Computed values

At the PBEsol level, hexagonal TiAlB4 (P6/mmm, hexagonal) (-3% (11-20) biaxial strain) shows a volume of 8.0 Å³ per atom.

Measurements on unstrained ScVO4 (I41/amd) find a volume of 11.79 Å³/atom (296 K, diffraction). At the PBEsol level, zircon-type ScVO4 (I41/amd) (+1% biaxial strain in the (001) plane) shows a volume of 11.8 Å³ per atom.

At the PET-OMAD-S (machine-learned potential) level, orthorhombic Hf3Nb3Pt2 (Pmm2, orthorhombic) (-3% strain applied along the [010] axis) shows an energy relative to the unstrained cell of 12.78 meV/atom and a uniaxial stress, positive in tension of -7.763 GPa.

At the HSE06+D3(BJ) level, C2H18CdN2O12S2 (P-1) (at 0.5 GPa) shows a computed band gap of 6.52 eV.

According to rSCAN, tetragonal Mo4Cr (I4/m, tetragonal) has a density of states within about 0.2 eV of the Fermi level of 0.634 states/eV per atom.

According to r²SCAN, tetragonal CuAl2PSe2 (I-4m2, tetragonal) has a hole mass (harmonic mean over directions) of 0.551 m_e.

According to vdW-DF-cx, Ta2HgBr6 (C2/m) (remark: doubtful: it includes the strain energy of another functional's geometry) has a formation energy of -0.98 eV per atom.

According to PBEsol, trigonal La3LuSc2O9 (P3m1, trigonal) (-3% (0001) biaxial strain) has an energy relative to the unstrained cell of 20.86 meV/atom and a mean in-plane stress, positive in tension of -8.166 GPa.

According to PET-OMAD-S (machine-learned potential), monoclinic Ba4AlInSn2As2 (Pm, monoclinic) has a formation energy of -0.73 eV per atom.

According to HSE06, HfVNb2N2 (Amm2) has a formation energy of -0.96 eV per atom.

At the HSE06 level, monoclinic Ta4Rh4As3P (Pm, monoclinic) shows a formation energy of -0.78 eV per atom.

According to PET-OMat-S (machine-learned potential), tetragonal Ag2Ir5 (I4/mmm, tetragonal) has an elastic constant C44 of 83.86 GPa, a Poisson's ratio (Hill average) of 0.294, a longitudinal speed of sound in a polycrystal of 4.355 km/s, a transverse speed of sound in a polycrystal of 2.352 km/s and an elastic Debye temperature of 314.3 K.

At the PBEsol level, delafossite InAgO2 (R-3m) (remark: doubtful: the gap is so narrow that the bands may be inverted) shows a mean electron effective mass of 0.30 electron masses.

At the r2SCAN-L level, HfSnS2Te2 (P-3m1) (+2% biaxial strain in the (0001) plane) shows a computed band gap of 0.00 eV.

According to PET-OMAD-S (machine-learned potential), tetragonal Zn2SnSiBi4 (I-4, tetragonal) has an elastic constant C44 of 22.86 GPa, a Poisson's ratio (Hill average) of 0.323, a longitudinal speed of sound in a polycrystal of 3.005 km/s, a transverse speed of sound in a polycrystal of 1.535 km/s and an elastic Debye temperature of 161.3 K.

At the TPSS level, monoclinic SnSO3 (P21/m, monoclinic) shows a volume of 15.9 Å³ per atom.

According to r²SCAN, a two-dimensional structure of WS2 (remark: without LO-TO splitting) has a highest zone-center phonon frequency of 437 cm⁻¹.

According to r²SCAN, tetragonal Cd2PbSiP4 (I-42m, tetragonal) has a volume of 24.0 Å³ per atom.

At the AM05 level, orthorhombic Sc2TiGe (Cmcm, orthorhombic) (fixed TiNb2Ge cell) shows a net magnetic moment of 0.42 μB per atom.

At the LDA level, trigonal HfNbTe4 (P-3m1, trigonal) shows a density of states within about 0.4 eV of the Fermi level of 0.488 states/eV per atom.

According to PBEsol, orthorhombic Cu2HgTiS2Se2 (Fmm2, orthorhombic) has a formation energy of -0.53 eV per atom.

At the PBEsol level, tetragonal Sr3Fe2O4Br2 (I4/mmm, tetragonal) (fixed Sr3Fe2O4Cl2 cell) shows a net magnetic moment of 0.59 μB per atom.

At the evGW@r2SCAN level, Sn2SeTe (Pmn21) shows a computed band gap of 0.74 eV.

At the SG4 level, orthorhombic Ba4O2TeSe (Amm2, orthorhombic) shows a volume of 30.7 Å³ per atom.